{"compound": "As1 Cu3 S4", "space_group": "Pmn2_1", "system": "+0.8% biaxial strain in the (001) plane", "method": "SCAN", "remark": "doubtful: the gap is so narrow that the bands may be crossed or inverted", "calculated Eg (direct) [eV]": 0.088, "experiment": "unstrained As1 Cu3 S4 (Pmn21): smallest direct gap 1.44 eV (optical and photocurrent spectra)"}
{"compound": "ordered Ga0.5Al0.5Sb", "space_group": "C2/m", "method": "PET-OMAD-S (machine-learned potential)", "bulk modulus B [GPa]": 57}
{"compound": "ordered MgS0.5Te0.5", "space_group": "P3m1", "system": "-2% biaxial strain in the (0001) plane", "method": "DFT (PBEsol)", "(0001) out-of-plane strain [%]": 2.063}
{"compound": "ordered PdGe0.5Si0.5", "space_group": "Cm", "method": "DFT-LDA", "mean bond length between the Pd site and its 10 nearest neighbours [Å]": 2.665}
{"compound": "cubic potassium tetrahydroborate", "space_group": "F-43m", "system": "-2% uniaxial strain along [110]", "method": "GW (G0W0 from PBE)", "calculated electronic band gap [eV]": 9.39}
{"compound": "Co1 Fe1", "space_group": "Pm-3m", "system": "on the lattice of BeCo", "method": "DFT (PBE)", "mean density of states in a window of roughly ±0.2 eV centred on EF [states/eV per atom]": 1.036, "average vF [10⁵ m/s]": 3.280, "spin polarization ratio near the Fermi energy [%]": -35.26, "polycrystalline shear modulus in the Voigt-Reuss-Hill approximation [GPa]": 156.3, "Young's modulus E in the Hill approximation [GPa]": 426.5, "C11 [GPa]": 613.1}
{"compound": "Al2 Ga2 O8 Si1", "space_group": "Cm", "system": "+0.75% biaxial strain in the (001) plane", "method": "mBJ", "effective mass of electrons [m_e]": 0.44}
{"compound": "GeSi3O8", "space_group": "C2", "system": "-0.8% biaxial strain in the (100) plane", "method": "PBEsol+D3", "calculated Eg (direct) [eV]": 4.851}
{"compound": "ordered Ca0.5Sr0.5SnO3", "space_group": "Fm-3m", "method": "MACE-MPA-0+D3(BJ) (machine-learned potential)", "bulk modulus B [GPa]": 153}
{"compound": "In2 N5 Sc2 Y1", "space_group": "Cm", "method": "DFT (PBEsol)", "minimum first-shell distance around Y [Å]": 2.331, "maximum distance from Y to its first-shell neighbors [Å]": 2.377}
{"compound": "Ba3 O9 Ti2 Zr1", "space_group": "Cmm2", "system": "+1.6% biaxial strain in the (100) plane, other dimensions held", "method": "DFT (PBEsol)", "remark": "doubtful", "hole eff. mass (directional harmonic avg.) [m_e]": 1.221}
{"compound": "Al1 As2 In2 Sb1", "space_group": "Imm2", "system": "+2.4% uniaxial strain along [001]", "method": "hybrid DFT (HSE06)", "calculated Eg (direct) [eV]": 0.563}
{"compound": "germanium", "method": "DFT-LDA", "mean density of states in a window of roughly ±0.2 eV centred on EF [states/eV per atom]": 0.015}
{"compound": "η2-AlCu", "space_group": "C2/m", "system": "+2.4% biaxial strain in the (001) plane", "method": "DFT-LDA", "lattice parameter a [Å]": 12.13, "cell length b [Å]": 4.120, "lattice parameter c [Å]": 6.751, "D_calc [g cm⁻³]": 5.506, "average distance from each atom to its closest neighbor [Å]": 2.451, "minimum first-shell distance around Al [Å]": 2.379, "experiment": "unstrained AlCu (η, C2/m): density 5.31 g/cm³"}
{"compound": "Ta1 W2", "space_group": "Fmmm", "system": "+2% uniaxial strain along [100], other dimensions held", "method": "DFT (PBEsol)", "mean density of states in a window of roughly ±0.2 eV centred on EF [states/eV per atom]": 0.457, "average vF [10⁵ m/s]": 7.559, "total energy per atom referenced to zero strain [meV atom⁻¹]": 9.156, "uniaxial stress (tension positive) [GPa]": 8.800}
{"compound": "Bi2 Ca1 Mg2", "space_group": "P-3m1", "system": "-0.5% biaxial strain in the (0001) plane", "method": "DFT (r2SCAN)", "remark": "doubtful", "effective mass of electrons [m_e]": 0.30}
{"compound": "Cd1 O3 Sn1 Zn1", "space_group": "P4mm", "system": "on the lattice of MgSnZnO3", "method": "DFT-LDA", "calculated electronic band gap [eV]": 0.00}
{"compound": "I2 Lu1 Nb1 P2", "space_group": "Pm", "system": "+3% biaxial strain in the (100) plane", "method": "DFT-LDA", "remark": "doubtful", "hole eff. mass (directional harmonic avg.) [m_e]": 1.793}
{"compound": "O6 Pb2 Sn1 Zr1", "space_group": "R3m", "system": "+1.6% biaxial strain in the (0001) plane", "method": "DFT-LDA", "calculated Eg (direct) [eV]": 2.911}
{"compound": "hcp Cu", "space_group": "P63/mmc", "method": "DFT (r2SCAN)", "mean density of states in a window of roughly ±0.2 eV centred on EF [states/eV per atom]": 0.299, "average vF [10⁵ m/s]": 10.73}
{"compound": "ScYN2", "space_group": "P3m1", "method": "DFT (PBE)", "calculated Eg (direct) [eV]": 2.019}
{"compound": "PtCuAl4", "space_group": "Cmmm", "system": "at 3 GPa", "method": "DFT (PBEsol)", "average volume per atom [Å³ per atom]": 16.3}
{"compound": "ordered W0.5Mo0.5Te2", "space_group": "P-6m2", "method": "r2SCAN+rVV10", "polycrystalline shear modulus in the Voigt-Reuss-Hill approximation [GPa]": 31.08, "Young's modulus E in the Hill approximation [GPa]": 74.03, "C11 [GPa]": 134.1, "C12 [GPa]": 29.71, "C13 [GPa]": 11.26}
{"compound": "ZrVCl6", "space_group": "Fm-3m", "method": "DFT (r2SCAN)", "remark": "not the ground state", "magnetic moment per atom [Bohr magnetons per atom]": 0.38}
{"compound": "cubic potassium fluorosilicate", "system": "-1.5% uniaxial strain along [111]", "method": "DFT (PBEsol)", "average volume per atom [Å³ per atom]": 14.6, "experiment": "unstrained K2SiF6 (Fm-3m): volume 14.99 Å³/atom (diffraction)"}
{"compound": "α-germanium monotelluride", "method": "PW91", "remark": "without LO-TO splitting", "highest-frequency Γ mode without LO–TO splitting [cm⁻¹]": 135, "experiment": "highest zone-centre phonon 122 cm⁻¹ (rhombohedral, A1 mode, Raman)"}
{"compound": "ordered Mg0.25Zn0.75O", "space_group": "Pmm2", "system": "-1% biaxial strain in the (001) plane", "method": "HSE06@PBE", "calculated electronic band gap [eV]": 3.00, "experiment": "Mg0.25Zn0.75O (alloy, P63mc): band gap 3.83 eV (film, optical absorption)"}
{"compound": "As3 B1 Ga1 In1", "space_group": "P3m1", "method": "PBE+D3", "calculated electronic band gap [eV]": 0.00}
{"compound": "ordered Si0.5Ge0.5", "space_group": "P-6m2", "system": "+0.8% biaxial strain in the (0001) plane", "method": "GFN1-xTB (tight binding)", "total energy per atom referenced to zero strain [meV atom⁻¹]": 1.469, "average in-plane stress (σxx + σyy)/2 (tensile > 0) [GPa]": 1.249}
{"compound": "IrO2", "space_group": "P42/mnm", "system": "-2% uniaxial strain along [001]", "method": "SCAN", "average volume per atom [Å³ per atom]": 10.5, "experiment": "unstrained IrO2 (P42/mnm): volume 10.68 Å³/atom (diffraction)"}
{"compound": "Co3 Fe1 S8", "space_group": "R-3", "system": "+1% biaxial strain in the (0001) plane", "method": "DFT (PBE)", "mean density of states in a window of roughly ±0.4 eV centred on EF [states/eV per atom]": 0.448, "spin polarization ratio near the Fermi energy [%]": 57.07, "largest on-site spin moment [μ_B]": 0.863, "total energy per atom referenced to zero strain [meV atom⁻¹]": 2.043, "average in-plane stress (σxx + σyy)/2 (tensile > 0) [GPa]": 2.481}
{"compound": "Co3Au3Sn2", "space_group": "R3m", "system": "at 6 GPa", "method": "LAK", "calculated electronic band gap [eV]": 0.00}